DFT results

When SiGe [P63mc] (on the lattice of SiSn) is calculated with GGA-PBE (remark: doubtful), the shear modulus (VRH average) is 35.89 GPa, the Young's modulus E in the Hill approximation is 63.87 GPa, the C11 is 69.27 GPa, the C12 is -6.54 GPa, the C13 is -10.56 GPa and the C33 is 73.75 GPa.
When ordered Hf0.75Zr0.25C [P4/mmm] is calculated with GGA-PBEsol, the average volume per atom is 12.3 Å3/atom.
When Cd2SnO4 [Pbam] is calculated with r²SCAN, the average volume per atom is 12.8 Å3/atom. In the lab, it shows a volume of 12.51 Å³/atom (diffraction).
When Pd2Ni2AuIn5 [Pm] (-1% biaxial strain in the (001) plane) is calculated with GGA-PBEsol, the d_max from Ni to its first coordination shell is 3.266 angstrom and the out-of-plane strain normal to (001) is 1.325 %.
When Pd1 Pt2 Te3 [Cmc2_1] (+2% biaxial strain parallel to (001)) is calculated with GGA-PBE, the computed energy gap is 0.00 eV.
We ran LDA on Ge1 O8 Zr3 [Amm2] (remark: doubtful: it includes the strain energy of another functional's geometry) and found that its ΔEf is -3.28 eV per atom.
When cassiterite (SnO2) (-1% biaxial strain parallel to (001)) is calculated with GGA-PBE, the min. optical phonon freq. at Γ (imag. as negative) is 102.1 1/cm.
When TiTaAl6 [C2/m] is calculated with LDA, the average volume per atom is 15.2 Å3/atom.
When antifluorite Li2Te [Fm-3m] is calculated with r²SCAN, the directional harmonic mean hole mass ⟨1/mh*⟩⁻¹ is 0.499 mₑ.
We ran GGA-PBEsol on W2MoSi6 [C2/m] (+1% biaxial strain in the (010) plane) (remark: without LO-TO splitting) and found that its highest phonon wavenumber at q = 0 (without LO–TO splitting) is 429 1/cm.
We ran GGA-PBE on ordered Ta1.5Nb0.5Se5 [Pm] (remark: doubtful: it includes the strain energy of another functional's geometry) and found that its ΔEf is -0.45 eV per atom.
When Ge1 O4 Zr1 [Cmmm] is calculated with GGA-PBE (remark: without LO-TO splitting), the highest phonon wavenumber at q = 0 (without LO–TO splitting) is 756 1/cm. Experimentally, Ge1 O4 Zr1 (I41/a) has a highest zone-centre phonon of 802 cm⁻¹ (powder, Raman spectroscopy).
When Al2 Pb1 Se6 Zr1 [I-42m] is calculated with SevenNet-0 (machine-learned potential), the ΔEf is -0.66 eV per atom.
When BaPbTi2O6 [Pm] is calculated with GGA-PBEsol, the computed lowest direct bandgap is 1.965 eV.
We ran PBE+D3 on Mg3 P2 [Pn-3m] and found that its computed energy gap is 1.08 eV. In the lab, Mg3 P2 (Ia-3) shows a band gap of 1.6 eV (approximate value).
When Nb1 O4 Y1 [P2/c] (+1% biaxial strain parallel to (010)) is calculated with GGA-PBEsol, the a is 5.141 angstrom, the lattice parameter b is 5.345 angstrom, the c-axis lattice parameter is 5.333 angstrom, the theoretical density is 5.602 g/cm³, the average nearest-neighbor distance is 1.974 angstrom and the shortest bond length from Y to its first coordination sphere is 2.321 angstrom. In the lab, unstrained Nb1 O4 Y1 (C2/c) shows a density of 5.52 g/cm³.
We ran GGA-PBEsol on Be2 Pt1 Ru1 [P4/mmm] (under +2.4% shear between [100] and [001]) and found that its density of electronic states g(E) within roughly 0.2 eV on either side of the Fermi level is 0.594 states/eV per atom, its average Fermi velocity is 4.947 10⁵ m/s, its ΔE vs. the undeformed cell is 2.155 meV per atom and its shear stress is 2.672 GPa.
When ordered Ba0.5Sr0.5TiO3 [P4/mmm] (+3.6% biaxial strain parallel to (110)) is calculated with LDA, the directional harmonic mean hole mass ⟨1/mh*⟩⁻¹ is 1.164 mₑ.
When Lu2S3 [R-3c] (+2% uniaxial strain along [11-20]) is calculated with SevenNet-0 (machine-learned potential), the average volume per atom is 24.0 Å3/atom.
We ran r²SCAN on CaCl2 [P42/mnm] (at 3 GPa) and found that its a is 6.243 angstrom, its c-axis lattice parameter is 4.091 angstrom, its theoretical density is 2.312 g/cm³, its average nearest-neighbor distance is 2.665 angstrom, its shortest bond length from Cl to its first coordination sphere is 2.665 angstrom and its d_max from Cl to its first coordination shell is 2.691 angstrom. As measured, CaCl2 (orthorhombic, Pnnm) at ambient pressure has a density of 2.17 g/cm³ (calculated from measured cell, X-ray density).
When As4 C1 Zr4 [I4/mmm] (+4.5% biaxial strain parallel to (001)) is calculated with GGA-PBEsol, the out-of-plane strain normal to (001) is -5.613 %.
We ran GGA-PBEsol on Br3 Li6 N1 [Fm-3m] (pressure: 4 GPa) and found that its a is 8.555 angstrom, its theoretical density is 3.134 g/cm³, its average nearest-neighbor distance is 2.144 angstrom, its shortest bond length from Li to its first coordination sphere is 1.848 angstrom, its d_max from Li to its first coordination shell is 1.848 angstrom and its (V − V0)/V0 is -10.62 %. When Br3 Li6 N1 (Fm-3m) at ambient pressure is measured, a = 8.895 Å (diffraction).
When ZnSnSe2 [Pm] is calculated with MACE-MPA-0 (machine-learned potential), the min. optical phonon freq. at Γ (imag. as negative) is 52.07 1/cm.
We ran SCAN on O3-NaCoO2 (pressure: 15 GPa) and found that its directional harmonic mean hole mass ⟨1/mh*⟩⁻¹ is 3.638 mₑ.